HSE06+D3 gives CS2 in #62 (pressurized to 0.5 GPa) a calculated minimum direct band gap of 4.156 eV.

HSE06 predicts that Mg3SnSi2O8 in #12 ((100) in-plane biaxial strain of +2%, no out-of-plane cell relaxation) has a calculated minimum direct band gap of 3.597 eV, a strain energy of 7.304 meV per atom and an average in-plane stress (tensile positive) of 5.151 GPa.

In the lab, unstrained CsAuBr3 (I4/mmm) shows a band gap of 1.6 eV. r2SCAN predicts that tetragonal CsAuBr3 perovskite in I4/mmm (-0.8% biaxial strain in the (001) plane) has a calculated minimum direct band gap of 0.606 eV.

Experiment gives ZrO2 (tetragonal, P42/nmc) a smallest direct gap of 5.87 eV (film, nanostructure, 5 nm layers in Al2O3 nanolaminate, Al2O3 absorption subtracted, optical transmission and reflection). HSE06 gives ZrO2 in #137 (+2.25% shear deformation between [001] and [110]) a calculated minimum direct band gap of 5.838 eV, a strain energy of 0.525 meV per atom and a shear stress τ of 0.680 GPa.

When unstrained MgTiO3 (geikielite, R-3) is measured, the band gap is 3.7 eV. HSE06 predicts that geikielite (MgTiO3) in R-3 (-4.5% uniaxial strain along [0001], other dimensions held) has a calculated minimum direct band gap of 5.436 eV, a strain energy of 20.34 meV per atom and a σ (uniaxial, tension positive) of -13.88 GPa.

PBEsol gives MgZn4Se4Te in Imm2 (-1.2% biaxial strain in the (001) plane) a calculated minimum direct band gap of 1.101 eV.

M06-2X gives C52H46O4 in P-1 a calculated minimum direct band gap of 4.947 eV.

HSE06 gives Tl2Cu2ZrSe4 in #12 (-1% biaxial strain parallel to (001)) a calculated minimum direct band gap of 0.874 eV.

HSE06 predicts that KNaCu2TeSe in #164 has a calculated minimum direct band gap of 0.865 eV.

TM predicts that CdMgSSe in #25 has a calculated minimum direct band gap of 1.700 eV.

PBEsol0 gives RbCaSbI6 in #149 a calculated minimum direct band gap of 3.945 eV.

PBEsol predicts that TiRuO3 in R3c has a calculated minimum direct band gap of 0.327 eV.

r²SCAN+D3(BJ) predicts that NbF5 in #85 (pressurized to 6 GPa) has a calculated minimum direct band gap of 5.387 eV.

r2SCAN predicts that In2Al3P4Sb in #44 has a calculated minimum direct band gap of 1.318 eV.

PBEsol gives Cd3Be2STe4 in #8 a calculated minimum direct band gap of 1.158 eV.

optB86b-vdW predicts that Sn2Pb2GeSTe4 in Imm2 (-1% biaxial strain in the (001) plane) has a calculated minimum direct band gap of 0.728 eV.

As measured, RbGeCl3 (P21/m) has an optical gap of 3.9 eV (powder, UV-visible absorption edge). r2SCAN gives RbGeCl3 in #38 (remark: doubtful: two programs disagree under PBEsol) a calculated minimum direct band gap of 1.390 eV.

r²SCAN+rVV10 predicts that C14H14N4O4 in #2 (pressurized to 0.5 GPa) has a calculated minimum direct band gap of 1.924 eV.

HSE03 predicts that PdSnS in #29 has a calculated minimum direct band gap of 0.519 eV.

HSE06+D3 predicts that C12H4P2Se2 in #2 (pressurized to 4 GPa) has a calculated minimum direct band gap of 0.915 eV.

sX-LDA predicts that Na2AgTl3S6 in #12 (+0.75% biaxial strain parallel to (001)) has a calculated minimum direct band gap of 0.910 eV.

GW (G0W0 from PBEsol) gives Ga2AlPAs2 in #44 (-2% biaxial strain parallel to (010)) a calculated minimum direct band gap of 1.846 eV.

DD-r²SCANH gives MgCu2SiSSe3 in Cm (+1.6% biaxial strain in the (001) plane) a calculated minimum direct band gap of 2.401 eV.

HSE12s predicts that Ti2NbVO8F2 in Cm (on the lattice of Zr2NbVO8F2) has a calculated minimum direct band gap of 4.164 eV.

GW (G0W0 from r²SCAN) gives LaSc3As4Se4 in #6 (+2.25% biaxial strain parallel to (010)) a calculated minimum direct band gap of 1.076 eV.

HSE06 gives Li5HCl4 in #139 a calculated minimum direct band gap of 5.812 eV.

HSE06 predicts that Be2C3 in Pnnm has a calculated minimum direct band gap of 3.102 eV and a harmonic average of the effective mass of holes over crystal directions of 0.853 mₑ.

r²SCAN+D3(BJ) gives InGa5AsSb5 in #156 a calculated minimum direct band gap of 0.246 eV.

LDA predicts that HgSnSeTe in #186 has a calculated minimum direct band gap of 0.469 eV.

HSE06 predicts that LuGaB2O6 in #148 has a calculated minimum direct band gap of 7.042 eV and a harmonic average of the effective mass of holes over crystal directions of 1.831 mₑ.

HSE06 predicts that SrGa2P2 in P63/mmc has a calculated minimum direct band gap of 1.163 eV and a median ħω of optical transitions of 4.357 eV.

HSE12 predicts that BaCaAl4O8 in #6 has a calculated minimum direct band gap of 6.638 eV and a median ħω of optical transitions of 14.44 eV.